Calculations on ZrSi2N4 in P21/m with PET-OMat-S (machine-learned potential) yield a volume per atom of 13 A^3/atom.
With DFT-PBEsol, we obtain for CsAuTe in Pmma (-2.4% biaxial strain in the (001) plane) a volume per atom of 38 A^3/atom. Experimentally, unstrained CsAuTe (Pmma) has a volume of 39.55 Å³/atom (diffraction).
With DFT-r2SCAN, we obtain for Pb2HfZrO6 in Fm-3m a ΔHf of -2.8 eV per atom.
With MEAM (force field), we obtain for hexagonal close-packed aluminum a volume per atom of 17 A^3/atom. Experiment gives Al (Fm-3m) a volume of 16.60 Å³/atom (diffraction).
With r2SCAN+D3(BJ), we obtain for GeO2 (germanium dioxide) in P6222 (on the lattice of TiO2) (remark: doubtful) a harmonic average of the effective mass of holes over crystal directions of 4.391 m_0.
Calculations on ScTaSe2Te2 in P3m1 with MS2 (remark: doubtful: it includes the strain energy of another functional's geometry) yield a ΔHf of -0.8 eV per atom.
With revPBE+D3(BJ), we obtain for Sb2S3 in C2/m (-3% uniaxial strain along [100]) an E_strained − E_unstrained of 2.843 meV atom⁻¹ and a uniaxial stress σ (positive in tension) of -1.413 GPa.
Calculations on Hf3VCN3 in I4mm (on the lattice of Hf3ZrCN3) with DFT-PBEsol yield a computed Eg of 0.0 eV.
Calculations on SiO2 in Pna21 (+1.5% uniaxial strain along [001]) with non-SCC DFTB (tight binding) yield a volume per atom of 14 A^3/atom. In the lab, unstrained SiO2 (P3121) shows a volume of 12.56 Å³/atom (diffraction).
Calculations on Sc4AlN5 in R-3m with rSCAN yield a computed Eg of 0.5 eV.
Calculations on InGaAl8Sb10 in Cm with DFT-PBE yield a me* of 0.07 m_0.
Calculations on TiSi2C2Sn in Imm2 with optB88-vdW yield a magnetic moment per atom of 0.2 μB/atom.